DFT results

crystal & space group & case & functional & remark & result & expt. \\
\hline
Fe3NiP2 & Pmn21 & - & PET-OMat-S (machine-learned potential) & - & lowest optical phonon at the zone centre (negative if imaginary) 125.1 cm⁻¹ & - \\
RuMo3Si8 & Cmmm & - & PW91 & doubtful: it includes the strain energy of another functional's geometry & formation energy -0.15 eV per atom & - \\
rock-salt holmium bismuthide & - & - & PBE+U & - & volume 32.7 Å³ per atom & volume 30.20 Å³/atom (diffraction) \\
Sc2Y2AlN5 & R3m & neutral Y vacancy (site 2 of 2), 30-atom cell & PBEsol & - & mean outward shift of the defect site's first shell of neighbours 0.155 Å; largest shift of a host atom 0.169 Å & - \\
ScInN2(110) & P4/mmm & 11.4 Å thick & PBE0 & doubtful: the step to a band edge, which was taken from another method's bands, may not hold here & theoretical band gap 1.66 eV & - \\
WTi3O8 & Cmmm & Hf on the Ti site (HfTi) (site 1 of 2), 1 of 6 replaced & PBEsol & - & lattice constant a 6.584 Å; lattice constant b 6.696 Å; lattice constant c 5.911 Å; mean distance from the doped site to its 6 nearest neighbours 2.064 Å; change in volume per atom 2.207 % & - \\
ReO3-type aluminum fluoride & - & neutral O in an interstitial position (O_i), 32-atom host supercell & HSE06@PBE & - & theoretical widest gap near the Fermi level 6.563 eV; theoretical gap between filled and empty levels 6.563 eV & undoped AlF3 (R-3c): band gap 11.0 eV (approximate value) \\
AgSb2AlTe5 & P3m1 & Sn on the Al site (SnAl), 1 of 4 replaced & r2SCAN+rVV10 & - & lattice constant a 4.229 Å; lattice constant c 17.03 Å; mean distance from the doped site to its 6 nearest neighbours 3.045 Å; change in volume per atom 1.513 % & - \\